First-principles data

When I incorporated on the At sublattice in PbAt₂ (C2/m) (1/24 substitution) is calculated with r2SCAN+rVV10, the lattice constant a is 7.972 Å, the lattice constant b is 4.606 Å, the lattice constant c is 7.771 Å, the mean distance from the doped site to its 3 nearest neighbours is 3.252 Å and the change in volume per atom is -0.177 %. We ran r²SCAN on Na incorporated on the Pt sublattice in Cu3Au-type PtCu₃ (doped with 12.5% sodium) and found that its lattice constant a is 3.697 Å, its mean distance from the doped site to its 12 nearest neighbours is 2.650 Å and its change in volume per atom is 0.654 %. When Mg₂Cd₂SeTe₃ (R3m) is calculated with r²SCAN, the lattice constant a is 4.517 Å and the lattice constant c is 44.27 Å. We ran r²SCAN on MgHf₄S₈ (C2/m) and found that its lattice constant a is 12.44 Å, its lattice constant b is 7.197 Å and its lattice constant c is 8.750 Å. We ran PBEsol on ZrTi₃C₂S₂ (P3m1) and found that its lattice constant a is 3.226 Å, its lattice constant c is 11.39 Å, its density is 5.225 g/cm³, its mean distance to the nearest neighbour is 2.254 Å and its shortest distance between two atoms is 2.147 Å. When MgY₂Sc (P4/mmm) is calculated with r²SCAN, the lattice constant a is 3.661 Å, the lattice constant c is 8.542 Å, the density is 3.584 g/cm³, the mean distance to the nearest neighbour is 3.352 Å and the shortest distance between two atoms is 3.348 Å. When Ca2In2Bi3 (C2/m) is calculated with r²SCAN, the lattice constant a is 8.372 Å, the lattice constant b is 5.086 Å, the lattice constant c is 11.42 Å, the density is 6.591 g/cm³, the mean distance to the nearest neighbour is 3.098 Å and the β of the conventional cell is 103.9 °. We ran r²SCAN on TlCdZrF7 (Cmcm) and found that its lattice constant a is 6.833 Å, its lattice constant b is 11.07 Å and its lattice constant c is 8.510 Å. In the lab, it shows a = 6.784 Å (single crystal, single-crystal X-ray diffraction, on the paper's own axes). When hcp Cu is calculated with r²SCAN, the lattice constant a is 2.534 Å, the lattice constant c is 4.135 Å, the density is 9.179 g/cm³, the mean distance to the nearest neighbour is 2.533 Å and the mean distance from Cu to its 12 nearest neighbours is 2.533 Å. When Cu (Fm-3m) is measured, the density is 8940 kg/m³ (annealed). When W incorporated on the Ti sublattice in cubic TiAl₃ (doped with 12.5% tungsten) is calculated with r²SCAN, the lattice constant a is 3.949 Å, the mean distance from the doped site to its 12 nearest neighbours is 2.785 Å and the change in volume per atom is -0.516 %. When ScNiNO (Pmmm) is calculated with PBEsol, the lattice constant a is 3.082 Å, the lattice constant b is 3.085 Å and the lattice constant c is 4.178 Å. When CaCuSn (P4/nmm) is calculated with r²SCAN, the lattice constant a is 4.485 Å and the lattice constant c is 6.923 Å. When CrIrNi (P21/m) is calculated with r²SCAN, the lattice constant a is 4.454 Å, the lattice constant b is 4.168 Å, the lattice constant c is 4.470 Å, the density is 13.98 g/cm³, the mean distance to the nearest neighbour is 2.502 Å and the β of the conventional cell is 119.9 °. When In incorporated on the Ga sublattice in Sc₄Pt₃Ga (R-3m) (1/4 substitution) is calculated with r²SCAN, the lattice constant a is 4.680 Å, the lattice constant c is 23.04 Å, the mean distance from the doped site to its 14 nearest neighbours is 3.065 Å and the change in volume per atom is 1.091 %. We ran r²SCAN on Si incorporated on the Al sublattice (next to 6 Al, 6 Cu and 2 Ni) in Ir₂NiCu₂Al₅ (Amm2) (1/20 substitution) and found that its lattice constant a is 2.956 Å, its lattice constant b is 4.180 Å, its lattice constant c is 20.89 Å, its mean distance from the doped site to its 14 nearest neighbours is 2.683 Å and its change in volume per atom is -0.214 %. We ran r²SCAN on Nb substituting for Ta (8-fold site) in TaMo (I4/mmm) (1 in 16) and found that its lattice constant a is 4.541 Å, its lattice constant c is 12.95 Å, its mean distance from the doped site to its 8 nearest neighbours is 2.814 Å and its change in volume per atom is 0.013 %.